Crystal, Symmetry, System, Method, Remark, Result, observed
wurtzite-structure AlN with 66.7% of its cation sites occupied by Ga, -, "cell and ions relaxed to zero stress, single Ga32Al16N48 SQS cell", HSE06, not checked against measurements, lattice constant a 3.156 Å; lattice constant c 5.115 Å, -
polar orthorhombic (space group No. 29) Hf0.5Zr0.5O2 co-substituted with Ga (3.12% of cation sites) and Sc (3.12% of cation sites) plus compensating O-site vacancies (1.56% of O sites), -, "zero stress, one Hf15Zr15GaScO63 SQS supercell, coherent switching, oxygen moving across the cation planes, Pbcm pathway", HSE06 on r2SCAN+rVV10 geometries, not checked against measurements, switching barrier 165.3 meV per formula unit, -
alpha-quartz SiO2, P3221, "C on O's site next to C on Si's site, charge -1, spin 1/2, about C1 symmetry, nucleus: C with 1 C at 1.50 Å and 2 Si at 1.85 to 2.08 Å, part of the defect and with the most spin", HSE06, this charge is never the stable one, principal ¹³C hyperfine value (smallest in size) 27.3 MHz; principal ¹³C hyperfine value (middle in size) 28.8 MHz; principal ¹³C hyperfine value (largest in size) 243 MHz; core-polarization part of the isotropic ¹³C hyperfine coupling -82.6 MHz, -
gas-phase dissociation SiMeBr → SiMe + Br, -, -, ωB97M-V//ωB97X-D3(BJ), not checked against measurements, bond dissociation energy at 0 K 3.86 eV, -
CH3C(CH2)(O)C(CH)CH2 on the (10-11) surface of ruthenium, -, -, RPBE//rev-vdW-DF2, the same calculation in rev-vdW-DF2 missed its lab check, "formation energy (against CH4(g), H2O(g) and H2(g)) 6.89 eV", -
IGZO, "P2/m, No. 10", "N_O-Al_Ga, cation-ordered supercell, global-minimum configuration found per charge state", HSE06, the pair may not be bound; its two charges lie on unlike sites or axes; not checked against measurements, transition level above valence band (0/-1) 2.27 eV; pressure coefficient of the transition level's height above the valence band (0/-1) -5 meV/GPa; pressure coefficient of the transition level's depth below the conduction band (0/-1) 28 meV/GPa, -
oxygen vacancy (V_O) in the vicinity of the GeO2/Ge(001) interface, -, "0.6 Å into the amorphous GeO2 from interface 1, total charge 0, reaction: Ge-Ge + HF → Ge-F + H-Ge", r2SCAN+rVV10, one path at one site in one model; the bonds that change differ from those named; may include a change elsewhere in the stack; the products have a lower arrangement; not checked against measurements, energy of the final state relative to the neutral site alone and HF in the gas -1.27 eV, -
overlayer of SiH species on the NiSi(010) slab terminated by both Ni and Si atoms (bulk axes b < a < c), -, in-plane cell area 1.16 nm², rev-vdW-DF2, lies above a mixture of thinner and denser layers in rev-vdW-DF2, work function (3.5 per nm²) 4.67 eV; mean Bader charge per adsorbate (3.5 per nm²) 0.12 e; work function (8.7 per nm²) 4.58 eV; mean Bader charge per adsorbate (8.7 per nm²) 0.16 e; work function (10.4 per nm²) 4.57 eV; mean Bader charge per adsorbate (10.4 per nm²) 0.14 e, -
reaction Co(CO)3(NO)* → Co(CO)3* + NO* on Co/Si-terminated CoSi(100) precovered with 6.8 Cl per nm², -, in-plane cell area 1.17 nm², harmonic transition-state theory on optB88-vdW//rev-vdW-DF2, "the same calculation in rev-vdW-DF2 missed its lab check on clean surfaces' barriers; the surface itself rearranges; the layer rearranges into a higher form than its reference, and a lower one may exist; may be too fast, as any rise to the separated fragments isn't counted", "log10 of the reaction probability per collision from the gas (300 °C, if the layer doesn't block it) -5.4", -
amorphous oxide with a metal composition of In:Ga:Zn = 2:1:1, -, "In atom (bonded to 6 O; 3.92 Å from the defect) at an O vacancy (charge 0; the missing O was bonded to 2 In, 1 Ga and 1 Zn; nearest metals Zn at 1.4 Å, In at 2.3 Å, In at 2.4 Å, Ga at 2.4 Å and Zn at 3.5 Å)", HSE06 on r2SCAN geometries, "such values missed their lab check, which had only other elements; a learned potential made the glass; it may ionize in a larger cell", quadrupole coupling C_Q of ¹¹⁵In 363 MHz, -
Mo(110)-(2×1) with 0.5 ML of O in threefold hollow sites, -, "surface Mo atom (bonded to 2 O, H and 10 Mo; 1.1 Å below the adsorbate-free surface's top heavy atom) beside the adsorbed product of the step NH3 → NH2* + H* (NH3 dissociates at a bond to H), adsorbate coverage of 0.89 per nm²", r2SCAN+rVV10, the product may have lower forms, shortest bond length Mo-O 2.04 Å; longest bond length Mo-O 2.06 Å; bond length Mo-H 2.06 Å; shortest bond length Mo-Mo 2.64 Å; longest bond length Mo-Mo 3.17 Å, -
the reactant complex of the gas-phase reaction MoO2Cl2 + C6H5OH → MoO(OC6H5)(OH)Cl2, -, "singlet; second reactant: a molecular model of a phenolic hydroxyl; surface modeled: an oxidised carbon mask, or a resist", ωB97X-D3(BJ), -, H-O distance (bond that the reaction breaks) 0.97 Å; H-O Mayer bond order (bond that the reaction breaks) 0.94; Mo-O distance (bond that the reaction forms) 2.58 Å; Mo-O Mayer bond order (bond that the reaction forms) 0.16; H-O distance (bond that the reaction forms) 2.49 Å; H-O Mayer bond order (bond that the reaction forms) 0.00, -
OH-terminated hexagonal La2O3(0001) at a coverage of 10.0 OH nm⁻², -, "HfCl4 adsorbed, A = 1.20 nm² per cell", r2SCAN+rVV10, "not checked against measurements; includes a rearrangement of the surface; the slab has a lower form; the surface has many forms, and lower ones may exist", molecular adsorption energy (negative if bound) -3.93 eV, -
"hydrogen-passivated (2×1) reconstruction of the silicon (001) surface, outside the reaction site", -, "reaction Cl* + H* → HCl(g) (recombinative desorption) with one atom from each of two neighbouring top atoms that aren't dimerised (GeH-Cl and GeH-H), A = 2.36 nm² per surface cell", ωB97M-V//r2SCAN+rVV10, not checked against measurements; the surface rearranged as it relaxed, "reaction energy (to the separated products) 0.48 eV; reaction energy (to the adsorbed products, before desorption) 0.33 eV; desorption energy of the gaseous product 0.15 eV", -
the aqueous oxidation of the Ge-Si bond of Ge(SiH3)3-SiH3 (a cluster model of SiGe) by HO2⁻, -, "3 further explicit waters, etchant at 1 mol/L, multistep oxidation", PBE0-D3(BJ)/SMD//B3LYP-D4, this method missed its lab check, "Gibbs energy of the reactant complex relative to the separated reactants (25 °C) 28.6 kJ/mol; Gibbs energy of the first intermediate relative to the separated reactants (with the bond whole, 25 °C) 5.6 kJ/mol; Gibbs energy of the second intermediate relative to the separated reactants (with the bond broken and nothing in its place, 25 °C) 6.4 kJ/mol; Gibbs energy of the third transition state relative to the separated reactants (Ge-O forms and O-O breaks, 25 °C) 33.7 kJ/mol; Gibbs energy of the product complex relative to the separated reactants (25 °C) -379.3 kJ/mol", -
RuAl, Pm-3m, "free-standing 1.04 nm thick (100) film, 7 atomic layers, both faces Al-terminated, with 5.6 O atoms/nm² adsorbed in an ordered layer on the top face", RPBE on rescaled r2SCAN geometries, this method missed its lab check on elements' work functions, work function (mean of the top and bottom faces) 3.79 eV, -
amorphous oxide with a metal composition of In:Ga:Zn = 1:1:2, -, "O atom (bonded to 2 In and 2 Zn; 3.90 Å from the defect) at interstitial H (charge -1; as H on metal; nearest metals Ga at 1.6 Å, Zn at 1.9 Å, Zn at 2.3 Å, In at 3.0 Å and Zn at 3.2 Å)", r2SCAN, such values missed their lab check; a learned potential made the glass; usually not the lowest form at this charge; includes a lasting rearrangement of the glass, quadrupole coupling C_Q of ¹⁷O 2.98 MHz; field-gradient asymmetry η 0.17, -
sinoite (disilicon dinitride oxide), -, "H_i-C_N, charge state 0", r2SCAN, such values missed their lab check; the frozen core may make Si's shifts 10 to 20% too large, initial-state Si 2p binding-energy shift from the perfect crystal (mean over 3 atoms 2.0 Å from the defect's centre) -0.30 eV; initial-state Si 2p binding-energy shift from the perfect crystal (one atom 4.2 Å from the defect's centre) 0.09 eV; initial-state Si 2p binding-energy shift from the perfect crystal (one atom 4.5 Å from the defect's centre) -0.08 eV, -
gaseous Hf(NHMe)(OMe)3, -, name: trimethoxo(methylamido)hafnium, PBE0-D3(BJ)//ωB97X-D3(BJ), not checked against measurements, vertical ionization energy 7.98 eV; adiabatic ionization energy 7.50 eV, -
ionizing electron–SiCl(OH)2 collision producing SiCl(OH) + OH⁺ + 2e in the gas phase, -, -, B2GP-PLYP-D3(BJ)//ωB97X-D3(BJ), not checked against measurements, thermochemical threshold energy at 0 K 16.38 eV, -
gaseous V(SiH3)2, -, name: bis(silyl)vanadium, ωB97M-V//ωB97X-D3(BJ), not checked against measurements, adiabatic ionization energy (the cation is rearranged) 5.89 eV, -
gas-phase dissociative ionization e⁻ + GaMeF → GaMe + F⁺ + 2 e⁻, -, -, r2SCAN-D4//ωB97X-D3(BJ), not checked against measurements, thermochemical threshold energy at 0 K 21.77 eV, -
3-layer stack of MoSi2N4 in AbBcBbA BcCaCcB CbBaBbC stacking, -, "stacking order: bottom → top, anions: uppercase", HSE06-D3(BJ) on r2SCAN+rVV10 geometries, not checked against measurements, electrostatic potential step (vacuum above minus below) 126.6 mV; out-of-plane 2D polarization (positive upward) 1.121 pC/m, -
hafnium oxide, "P21/c, No. 14", "baddeleyite cell with a < b < c and monoclinic angle 100°, strained equibiaxially in tension in (010), out-of-plane dimension free to relax", r2SCAN, -, stiffness of the softest long-wavelength acoustic wave (at 4% biaxial strain) 43.2 GPa, -
β-Si3N4(0001) with 6.0 F and 6.0 NH per nm², -, "O atom (in C4H10AlO; bonded to C and Al) of reacted AlMe2(OiPr) (split into C4H10AlFO (with F from the slab, on F) and CH3 (on Si)), coverage 0.67 per nm²", r2SCAN ΔSCF on r2SCAN+rVV10 geometries, not checked against measurements; other products may be lower, core-level O 1s binding-energy shift (relative to O bonded to C and Al in gaseous AlMe2(OiPr)) -0.75 eV; initial-state part of the O 1s shift (relative to O bonded to C and Al in gaseous AlMe2(OiPr)) 0.01 eV; final-state (screening) part of the O 1s shift (relative to O bonded to C and Al in gaseous AlMe2(OiPr)) -0.76 eV, -
4H-silicon carbide, "P63mc, No. 186", "O_i-N_C, ground-state structure at each charge state q", DD-r2SCAN, not checked against measurements, "relaxation volume (charge -1, Fermi level at the valence band top) 7.2 Å³; relaxation volume (charge -1, Fermi level at the conduction band bottom) 6.8 Å³; slope of the formation energy with tensile biaxial strain in the (001) plane (charge -1, Fermi level at the valence band top) -176 meV/%; slope of the formation energy with tensile strain under uniaxial stress along [100] (charge -1, Fermi level at the valence band top, minimum over orientations) -73 meV/%; slope of the formation energy with tensile strain under uniaxial stress along [100] (charge -1, Fermi level at the valence band top, maximum over orientations) -69 meV/%", -
aqueous cleavage of the Si-N bond of Si(NHSiH3)2F-NHSiH3 (a cluster model of silicon nitride) by H2O2 (keeping its O-O bond), -, "associative attack at 1 molar etchant, with 3 more water molecules included explicitly", ωB97M-V/SMD//B3LYP-D4, "this method missed its lab check; in ωB97M-V/SMD it lies below a neighboring minimum, so is no barrier from that side", "Gibbs energy of the first transition state relative to the separated reactants (Si-O forms and H transfer, 25 °C) 57.5 kJ/mol; Gibbs energy of the second transition state relative to the separated reactants (H transfer, 25 °C) 60.5 kJ/mol", -
CH3C(N)NCH(CH)CH2* dissociation into CH3C(N)N* and CH2CHCH* on the Al/Co-terminated CoAl(110) surface, -, -, harmonic transition-state theory on RPBE//rev-vdW-DF2, -, "log10 of the forward rate constant in s⁻¹ (200 °C) 7.7; log10 of the forward rate constant in s⁻¹ (300 °C) 8.7; log10 of the forward rate constant in s⁻¹ (400 °C) 9.4; log10 of the backward rate constant in s⁻¹ (300 °C, per site at unit coverages) 2.6", -
Sc-Ni compound ScNi, "Pm-3m, No. 221", -, RPBE, -, lattice constant a 3.203 Å, "a = 3.171 Å (polycrystal, X-ray diffraction)"
amorphous In-Ga oxide (In:Ga = 1:2), -, "interstitial H (charge 0; as H on metal; nearest metals Ga at 2.1 Å, Ga at 2.5 Å, In at 2.5 Å, Ga at 2.6 Å and Ga at 3.1 Å)", r2SCAN, not checked against measurements; a learned potential made the glass; this form is never the stable one in HSE06, "standard deviation of the whole ESR pattern from In, Ga and H hyperfine splittings 25.6 mT; standard deviation of the whole ESR pattern from In, Ga and H hyperfine splittings (without the nucleus that adds most) 12.7 mT; participation ratio of the spin (as a share of a cell of about 180 atoms) 0.021", -
Cu in place of one Ir atom 0.7 Å below the stepped Ir(211) surface, -, -, BEEF-vdW on rescaled rev-vdW-DF2 geometries, the same calculation in rev-vdW-DF2 missed its lab check on pure metals, "substitution energy (Cu taken from solid Cu, Ir returned to solid Ir) 0.00 eV; segregation energy (from the like site 4.6 Å deep, negative if this site is favored) -0.56 eV", -
reaction of HF with SiH2(OH)(SiH3) in water to give SiH2F(SiH3) and H2O, -, "purely implicit solvation in pure water, undissociated molecules at 1 M", LC-ωPBE-D3(BJ)/SMD//B3LYP-D4, checked against only a few measurements; the continuum hydrates HF too weakly, Gibbs energy of reaction at 25 °C -30.9 kJ/mol, -